First-principles data

orthorhombic chromium thiobromide in Pmmn, no. 59; rVV10+SOC; theoretical band gap 0.34 eV; vs lab value: band gap 1.54 eV (FeOCl-type layered, scanning tunnelling spectroscopy)